crystal  symmetry  case  method  remark  result  lab value
CoPtCu  I4mm  (100) facet, 5.3 Å slab  PBEsol  -  mean NN distance 2.399 Å; film thickness t from the outermost nuclear positions 3.812 Å; shortest interatomic distance 2.175 Å  -
ordered Ge$_{0.75}$Si$_{0.25}$  R$\bar{3}$  neutral Si vacancy, silicon-rich, 64 atoms/cell  PBEsol  -  formation energy 0.44 eV  -
cobalt carbodiimide  P6$_{3}$/mmc  neutral antisite C on the N sublattice, 32-atom simulation cell  PBEsol  -  density of states N(E) averaged over approximately E$_{F}$ ± 0.4 eV 0.425 states/eV per atom  -
Mg$_{3}$PtGa$_{3}$Ge$_{2}$  P$\bar{6}$2m  As-for-Ge substitution, 16.7% As doping  PBEsol  doubtful  density of states N(E) averaged over approximately E$_{F}$ ± 0.4 eV 0.207 states/eV per atom  -
RuPtCuAl  Pmmm  -  r2SCAN  doubtful: the cell and its end members may not have kept one structure  mixing energy relative to Pt$_{2}$CuAl and Ru$_{2}$CuAl in the P4/mmm structure 18.68 meV/atom  -
NbRu$_{2}$Ni  P4/mmm  Hf-for-Nb substitution, site fraction 1/8  HSE06  -  density of states N(E) averaged over approximately E$_{F}$ ± 0.4 eV 0.587 states/eV per atom  -
CoAgAl$_{2}$  Fm$\bar{3}$m  neutral antisite Al on the Ag sublattice, 32-atom simulation cell  r2SCAN  -  density of states N(E) averaged over approximately E$_{F}$ ± 0.4 eV 0.531 states/eV per atom  -
HfNi$_{2}$B$_{2}$  I4/mmm  (100) facet, 5.1 Å slab  r2SCAN  -  density of states N(E) averaged over approximately E$_{F}$ ± 0.2 eV 0.815 states/eV per atom  -
TlFeSe$_{2}$  C2/m  -  PBEsol  not the ground state; doubtful  V/N 22.9 Å³ per atom  volume = 25.75 Å³/atom (diffraction)
CoNi$_{2}$Cu$_{5}$  R3m  (11$\bar{2}$0) facet, 3.7 Å slab  r2SCAN  -  spin polarization P close to the Fermi level -46.81 %; largest local magnetic moment (spin contribution) 2.095 Bohr magnetons  -
RbScGeCl6 (11-20)  P312, no. 149  13.3 Å film  PBEsol  -  specific surface energy 0.16 J m⁻²  -
SrCa$_{2}$Te$_{3}$  Immm  -  r2SCAN  doubtful  conduction-band effective mass 0.36 m_e  -
Np  P4/nmm  (100) surface, 6.8 Å film  PBEsol  -  specific surface energy 2.19 J m⁻²  -
Ta4Cr2C3  P3m1  neutral Cr interstitial, 36-atom cell  r2SCAN  -  density of states N(E) averaged over approximately E$_{F}$ ± 0.4 eV 0.468 states/eV per atom  -
Mn3Co2  -  (001) film, about 9 Å thick ({11-21} on the underlying hexagonal axes), with Ir for the outermost Co  PBEsol+DMFT  -  largest screened d-shell local moment in the paramagnetic phase 3.529 Bohr magnetons; max. instantaneous d moment 3.704 Bohr magnetons  -
Pt$_{4}$CuSn  C2/m  (100) facet, 4.4 Å slab  r2SCAN  doubtful  density of states N(E) averaged over approximately E$_{F}$ ± 0.2 eV 1.041 states/eV per atom  -